First-principles data

KZn2(BO3)Br2 in R32, no. 155 | HSE06 | computed electronic band gap 5.4 eV [lab value: optical gap 6.01 eV (UV absorption edge)]
niobium trisulfide-I | HSE06 | computed electronic band gap 1.1 eV [lab value: band gap 1.0 eV (photoconduction edge)]
CuAlTe2 in I-42d | HSE06 | computed electronic band gap 2.2 eV [lab value: band gap 2.06 eV]
MgZnO2 in Pmc2_1, no. 26 | HSE06 | computed electronic band gap 3.8 eV [lab value: Mg0.5Zn0.5O (alloy): band gap 4.5 eV (film)]